{"formula": "WMoS2Se2", "case": "two-dimensional crystal, biaxially strained in plane by +1.5%", "xc": "revTPSS", "calculated smallest direct gap [eV]": 1.378}
{"formula": "ordered Sn0.2Si0.8C", "sg": "P3m1, no. 156", "xc": "HSE06@PBE", "calculated smallest direct gap [eV]": 3.217}
{"formula": "2H-CuAlO2", "sg": "P63/mmc, no. 194", "case": "(0001)-plane biaxial strain: -3.6%", "xc": "HSE06+D3(BJ)", "calculated smallest direct gap [eV]": 3.831}
{"formula": "zinc-blende SiC", "xc": "HSE", "calculated smallest direct gap [eV]": 5.759, "lab value": "smallest direct gap 6.0 eV (cubic, 300 K)"}
{"formula": "α-quartz-type GaAsO4", "case": "(10-10)-plane biaxial strain: -0.8%", "xc": "GGA-PBEsol", "calculated smallest direct gap [eV]": 3.232}
{"formula": "ordered PbS0.5Te0.5", "sg": "Pmm2, no. 25", "case": "(100)-plane biaxial strain: -1.5%", "xc": "r²SCAN", "calculated smallest direct gap [eV]": 0.769}
{"formula": "ZnO", "sg": "P63/mmc, no. 194", "xc": "HSE06@PBE", "calculated smallest direct gap [eV]": 2.376, "lab value": "ZnO (adamantine, P63mc): band gap 3.3 eV (300 K)"}
{"formula": "K2ZnSiSe4", "sg": "I-4", "case": "on the lattice of K2CdSiSe4", "xc": "PBE+D3(BJ)", "calculated smallest direct gap [eV]": 1.968}
{"formula": "zinc-blende GaN", "case": "(110) plane strained biaxially by +3%, remaining dimensions unchanged", "xc": "rev-vdW-DF2", "calculated smallest direct gap [eV]": 0.917, "lab value": "unstrained GaN (zincblende, F-43m): band gap 3.3 eV (0 K)"}
{"formula": "CdZnSSe", "sg": "Pmm2", "case": "+1.6% uniaxial strain along [001]", "xc": "r2SCANh", "calculated smallest direct gap [eV]": 1.911, "lab value": "Cd0.5Zn0.5S0.5Se0.5 (wurtzite, P63mc): band gap 2.45 eV (film, 300 K, optical transmission)"}
{"formula": "Na2Hf3Cl8", "sg": "R3m, no. 160", "case": "(11-20)-plane biaxial strain: +3%", "xc": "r²SCAN", "calculated smallest direct gap [eV]": 0.584}
{"formula": "ordered CdS0.6Se0.4", "sg": "Cm, no. 8", "case": "(001)-plane biaxial strain: +3%", "xc": "r²SCAN", "calculated smallest direct gap [eV]": 1.069}